Mn3TeO6 (R-3) | PBEsol | volume 12.1 Å³/atom; vs expt.: volume 12.11 Å³/atom (293 K, diffraction)
Rh3ReAs4 (Pm), +2% biaxial strain in the (001) plane | HSE06 | density of states within about 0.2 eV of the Fermi level 0.388 states/eV per atom | energy relative to the unstrained cell 10.57 meV/atom | mean in-plane stress, positive in tension 5.439 GPa
CsOsBr6 (R-3m) | r²SCAN | mean electron mass 0.61 m_e
SbICl6 (P-42_1m) | HSE06+D3 | mean electron mass 2.40 m_e
AuCu3Sn4 (P-3m1), +0.5% uniaxial strain along [11-20] | r²SCAN | volume 19.7 Å³/atom
NiAgBi4 (P4/mmm) | r²SCAN | density of states within about 0.2 eV of the Fermi level 0.405 states/eV per atom
C4H5BrClN3 (P-1), at 1 GPa | r2SCAN+rVV10 (remark: doubtful) | mean electron mass 3.75 m_e
HfAu5Zn4 (P4/mmm), -2% biaxial strain in the (001) plane | PBEsol | density of states within about 0.2 eV of the Fermi level 0.371 states/eV per atom | mean in-plane stress, positive in tension -1.971 GPa
K2MnCl4Br2 (I4/mmm), +2.4% uniaxial strain along [001], other dimensions held | LDA | mean electron mass 0.69 m_e
Ge2TeSe (P4/mmm), -0.5% uniaxial strain along [110] | r2SCAN+rVV10 | energy relative to the unstrained cell 0.381 meV/atom | uniaxial stress, positive in tension -0.897 GPa
SrMg3PbN4 (P-1), P1 order with 27% unlike pairs | PBEsol (remark: doubtful: it relaxed to a cell whose proportions differ from the given one's by over 8%) | mean electron mass 0.12 m_e
Sc2Co4SnGe (P4/nmm) | r2SCAN+rVV10 | computed band gap 0.00 eV